Crystal  Symmetry  System  Theory  Remark  Result  expt.
Mo₂V₃Hf₂  #166  -  DFT (PBEsol)  -  lowest zone-center optical phonon frequency (negative if imaginary) 77.58 cm⁻¹  -
D022 Pt₃V  #139  uniaxial strain ∥ [001]: -1%  TM  -  magnetic moment 0.18 μB/atom  unstrained Pt3V (I4/mmm): saturation moment per atom 0.025 μB (4.2 K, high-field magnetization to 150 kOe)
La₂Na₂SbCl₅  #139  -  PBEsol+D3(BJ)  -  volume per atom 31.4 Å³/atom  -
Ti₂VSi₂C₅  #156  +3% (11-20) biaxial strain, out-of-plane dimension fixed  hybrid DFT (HSE06)  doubtful: the cells may be in different spin or electronic states, so their differences needn't come from the stated change  magnetic moment 0.10 μB/atom  -
W₂S₃Se  #8  +2.4% (100) biaxial strain, out-of-plane dimension fixed  rev-vdW-DF2  -  harmonic average of the effective mass of holes over crystal directions 0.677 m₀; strain energy 17.26 meV/atom; average in-plane stress (σxx + σyy)/2 (tensile > 0) 6.049 GPa  -
NpSi₃  #123  -  PET-OMat-S (machine-learned potential)  -  volume per atom 16.1 Å³/atom  -
Sc₂Se₂Te  #71  (001)-plane biaxial strain: -0.5%  PET-OMat-S (machine-learned potential)  -  strain energy 0.502 meV/atom; average in-plane stress (σxx + σyy)/2 (tensile > 0) -0.598 GPa  -
Zr₂La₂Se₇  #227  -  mBJ  -  computed energy band gap 1.35 eV  -
Ti₂SnSrO₆  #146  P = 4 GPa  DFT (r2SCAN)  -  harmonic average of the effective mass of holes over crystal directions 1.097 m₀  -
AlAsS₂  #13  P = 3 GPa  DFT (r2SCAN)  -  density of states within about 0.2 eV of the Fermi energy 0.151 states/eV per atom  -
CrMoV₂N₄  #187  -  DFT (PBEsol)  -  volume per atom 8.6 Å³/atom  -
Bi₆O₈S  #148  P = 2.5 GPa  DFT (PBEsol)  -  length of lattice vector a 6.642 Å; lattice constant c 19.43 Å; density 9.488 g/cm³; average distance from each atom to its closest neighbor 2.227 Å; shortest Bi–X distance (X in the first shell) 2.153 Å; relative volume change -5.171 %  -